{"formula": "HgZn2S2Se", "sg": "P3m1", "case": "Au substituting for Hg (next to 1 S and 3 Se), 1 in 6", "xc": "DFT-PBE", "unit-cell parameter a [Å]": 3.968, "lattice parameter c [Å]": 20.27, "⟨d⟩ from the doped site to its 4 NNs [Å]": 2.562, "volume change per atom [%]": -1.581}
{"formula": "InGaPAs", "sg": "Cm", "case": "(010) surface, 6.2 Å film", "xc": "DFT-PBE", "conduction band minimum below the vacuum level [eV]": 4.30}
{"formula": "Bi2GeTe4", "sg": "R3m, No. 160", "xc": "rev-vdW-DF2", "cell volume per atom [Å³/atom]": 32.6, "expt.": "Bi2GeTe4 (R-3m): volume = 29.61 Å³/atom (diffraction)"}
{"formula": "Si2SnGe", "sg": "P-4m2", "case": "neutral Ge-on-Si antisite, 32-atom cell, from the pure elements", "xc": "optB86b-vdW", "remark": "doubtful: it includes the strain energy of another functional's geometry", "formation energy [eV]": -0.18}
{"formula": "O4SiSn (0 1 0) surface", "sg": "Cmmm, No. 65", "case": "13.0 Å film", "xc": "rigid-ion Morse (force field)", "γ_surf [J/m^2]": 1.94}
{"formula": "Pb3SiC2", "sg": "P3m1", "xc": "SCAN", "computed E_g [eV]": 0.00}
{"formula": "stannous oxide", "sg": "Pmn21, No. 31", "case": "two-dimensional structure, 2 layers", "xc": "DFT (LDA)", "valence band maximum below the vacuum level [eV]": 5.45, "expt.": "SnO (P4/nmm): ionisation energy = 4.65 eV (film, p-type, measured in air, photoelectron spectroscopy in air)"}
{"formula": "paraguanajuatite (bismuth triselenide)", "case": "two-dimensional structure, 2 layers", "xc": "PBEsol+D3", "hole conductivity effective mass (directional harmonic mean) [mₑ]": 0.402}
{"formula": "Hf2SSe2Te", "sg": "P3m1, No. 156", "case": "neutral S-on-Hf antisite (next to 3 Se and 3 Te), 24-atom cell", "xc": "r2SCAN+rVV10", "density of states within about 0.4 eV of the Fermi energy [states/eV per atom]": 0.116}
{"formula": "Mo3Se4Te4W", "sg": "P-6m2, No. 187", "case": "Bi atom occupying a Se lattice site (site 2 of 2), 8.33% Bi", "xc": "rev-vdW-DF2", "remark": "doubtful", "net spin magnetization integrated over the cell [μB]": 0.254, "largest atomic spin magnetic moment [μB]": 0.036}
{"formula": "AuTh", "sg": "Cmcm, No. 63", "case": "Hf atom occupying a Th lattice site, 1 in 12", "xc": "DFT-PBEsol", "density of states within about 0.4 eV of the Fermi energy [states/eV per atom]": 0.978}
{"formula": "wurtzite aluminum nitride", "case": "C atom occupying a N lattice site, 6.25% C", "xc": "HSE06@PBE", "computed width of the largest electronic gap close to E_F [eV]": 3.629, "computed HOMO-LUMO energy gap ΔE_HL [eV]": 1.409, "net spin magnetization integrated over the cell [μB]": 1, "largest atomic spin magnetic moment [μB]": 0.177, "expt.": "undoped AlN (2H, P63mc): band gap = 6.2 eV (300 K)"}